DFT results

| crystal | space group | theory | result | observed |
|---|---|---|---|---|
| Ca2TlN | R-3m | LDA | volume 21 Å³/atom | - |
| Li$_{3}$PdHF$_{2}$ | P4mm | r2SCAN | formation energy -1.9 eV/atom | - |
| RbTlO2 | R-3m | HSE06 | static dielectric constant 14 | - |
| CuScS$_{2}$ (copper scandium sulfide) | P3m1 | HSE06 | theoretical band gap 1.9 eV | band gap = 1.8 eV (optical absorption) |
| defect chalcopyrite HgAl$_{2}$Se$_{4}$ | - | r²SCAN, of the electrons alone | refractive index 2.523; birefringence 0.092 | - |
| Ba3Ir2H12 | P-3m1 | HSE06 | theoretical band gap 4.4 eV | - |
| Hg2SnBr6 | C2/m | HSE06 | theoretical band gap 2.1 eV | - |
| Cs$_{2}$Tc$_{3}$Ge$_{3}$ (cesium technetium germanide) | P-6m2 | r²SCAN+rVV10 | formation energy -0.1 eV/atom | - |
| Lu$_{3}$Nb$_{2}$C$_{5}$ (lutetium niobium carbide) | R-3m | a learned potential, Reuss's bound at 300 K, on a structure that the potential relaxed and DFT didn't | Reuss bulk modulus at 300 K by a learned potential 202.3 GPa | - |
| Y2In4O9 | P-3 | r2SCAN | formation energy -2.5 eV/atom | - |
| CsTi$_{2}$(PO$_{3}$F)$_{2}$(PO$_{4}$)F$_{2}$ | P2/c | r2SCAN | magnetic moment 0.0 μB/atom | - |
| K$_{2}$TaSbO$_{6}$ | Fm-3m | r2SCAN | formation energy -2.3 eV/atom | - |
| ZrSeS | P-3m1 | derived from a calculation of masses (PBEsol's bands fitted to HSE06's, without spin-orbit coupling) | limited density-of-states mass of the electrons in HSE06 1.88 mₑ | - |
| Fe$_{3}$IrN (iron iridium nitride) | Pm-3m | PBE | density 11.13 g/cm³; energy above competing phases 76 meV/atom; cohesive energy 5.49 eV/atom; states at Fermi level 1.04 per eV per atom | - |
| LaNiBN | P4/nmm | r2SCAN | theoretical band gap 0.0 eV | band gap = 0 eV (a metal, no gap) |
| W$_{2}$C (tungsten carbide) | P-31m | r2SCAN | magnetic moment 0.0 μB/atom | - |